Computed values

With r²SCAN, we obtain for MgCdZnSe3 [Cm] an atomic volume of 25.9 A^3/atom.

When ZnSiO3 (C2/c) is measured, the volume is 11.05 Å³/atom (diffraction). With MACE-MPA-0+D3(BJ) (machine-learned potential), we obtain for zinc metasilicate [Amm2, No. 38] an atomic volume of 13.2 A^3/atom.

With MACE-MPA-0 (machine-learned potential), we obtain for TaNb₂V₂Mo [Cmmm, No. 65] an atomic volume of 16.3 A^3/atom.

With LDA, we obtain for elpasolite CLLC an atomic volume of 27.8 A^3/atom.

With PBEsol, we obtain for Si₇C [Cm, No. 8] an atomic volume of 17.2 A^3/atom.

Calculations on B₅Bi₂As₂Sb [R3m, No. 160] (biaxially strained by +1% in the (0001) plane) with r²SCAN yield an atomic volume of 17.6 A^3/atom.

Calculations on delta-Ni2Al3 [P-3m1] with optPBE-vdW yield an atomic volume of 14.0 A^3/atom.

Calculations on ordered In₀.₂₅Ga₀.₇₅Sb₀.₅As₀.₅ [P3m1, No. 156] with r²SCAN yield an atomic volume of 27.2 A^3/atom.